Simulation summary

1. Ti₃Pd₁₂Zn (P4/mmm, No. 123): r2SCAN volume 14.7 Å³/atom
2. Ag₅In (R32, No. 155): r2SCAN volume 17.9 Å³/atom
3. BaY2S4 (Cmcm): r²SCAN+rVV10 volume 25.6 Å³/atom
4. ZrTi₃Ru₄ (Pmmm, No. 47): r2SCAN volume 15.2 Å³/atom
5. ThPoO (P4/nmm, No. 129): r²SCAN+rVV10 volume 24.9 Å³/atom
6. PtTi₃Te₆ (R-3, No. 148): r2SCAN volume 25.1 Å³/atom
7. Ba₂Ge₃ (Cmcm, No. 63): r2SCAN volume 30.1 Å³/atom
8. C₁₆H₁₂F₃NO₄S (P-1, No. 2): r²SCAN+rVV10 volume 10.0 Å³/atom
9. La₂Ir₄InAs₃ (P-4m2, No. 115): r2SCAN volume 19.3 Å³/atom
10. Y₆AgGa₅ (Cmmm, No. 65): r2SCAN volume 23.0 Å³/atom
11. Rb2KSbBr6 (P21/c): r²SCAN+rVV10 volume 36.5 Å³/atom
12. Li₃Tl₃PtO₈ (R-3m, No. 166): r2SCAN volume 12.3 Å³/atom
13. RbTl₃Ce₂S₆ (C2/m, No. 12): r²SCAN+rVV10 volume 28.4 Å³/atom
14. ZnAl₄ (I4/m, No. 87): r2SCAN volume 15.8 Å³/atom
15. Sr₃Pd₃Ag (Cmcm, No. 63): r2SCAN volume 25.4 Å³/atom
16. Rh₄Ge₃Si (Pm, No. 6): r2SCAN volume 14.7 Å³/atom
17. C₂H₁₀N₂S₄W (P2₁2₁2₁, No. 19): r²SCAN+rVV10 volume 12.3 Å³/atom; vs measured: volume 12.54 Å³/atom (293 K, diffraction)
18. BaSrCaMoO6 (F-43m): r2SCAN volume 14.4 Å³/atom
19. Mg2Ag9Zn (P4/mmm): r2SCAN volume 17.1 Å³/atom
20. Rb2NaZnBi2 (Ibam): r²SCAN+rVV10 volume 35.7 Å³/atom
21. MnNiZn₂ (Fm-3m, No. 225): r2SCAN volume 12.7 Å³/atom
22. C₂₄H₄₈N₂O₂ (P-1, No. 2): r²SCAN+rVV10 volume 7.3 Å³/atom
23. CsKHI₃ (Cmcm, No. 63): r²SCAN+rVV10 volume 43.7 Å³/atom
24. Sr₄HgF₁₀ (I4/m, No. 87): r2SCAN volume 15.8 Å³/atom